First-principles data

[LDA] SnTiGe2Te2 in P4mm, uniaxial strain ∥ [001]: +2.4%: atomic volume = 21.8 Å³ per atom
[SCAN] MgRh2PtB in P4/mmm: atomic volume = 13.6 Å³ per atom
[r2SCAN+D3(BJ)-ATM] Sc4N2O3 in C2/m: average high-frequency dielectric constant = 5.400, mean long-wavelength refractive index = 2.324
[PBEsol] TlAuI2 in C2/m: ΔE_f = -0.41 eV per atom
[r²SCAN] Mg3MoW2Rh6 in Cmmm: ΔE_f = -0.33 eV per atom
[r²SCAN] KBe2BO3F2 in R32, -2.25% isotropic strain within the (10-10) plane: atomic volume = 11.2 Å³ per atom [experimental value: unstrained KBe2BO3F2 (R32): volume = 11.78 Å³/atom (diffraction)]
[r²SCAN] TiAl5 in Cm: average Ti-site bond length (12 nearest neighbors) = 2.813 angstrom
[PET-OMat-S (machine-learned potential)] ScSbSe in I4/mmm: ΔE_f = -1.01 eV per atom
[PET-OMAD-S (machine-learned potential)] In2Al3N5 in R-3m: κ_l,avg (300 K) = 10.00 W/m-K, basal-plane (⊥ c) lattice thermal conductivity at room temperature = 11.38 W/m-K, lattice thermal conductivity in the c direction at room temperature = 7.248 W/m-K, κ_l,avg (300 K, no isotope scattering) = 10.01 W/m-K
[r²SCAN] Cu3Ag in I4/mmm: crystallographic density D_x = 9.576 g/cm^3, nearest-neighbor distance averaged over all atoms = 2.635 angstrom, unit-cell parameter a = 3.727 angstrom, lattice constant c = 7.453 angstrom, average Ag-site bond length (12 nearest neighbors) = 2.635 angstrom
[r2SCAN+D3(BJ)] Hf2TiSe3S3 in P1, under an applied pressure of 6 GPa: atomic volume = 20.2 Å³ per atom
[LDA] PbCdSTe in R3m: ΔE_f = -0.38 eV per atom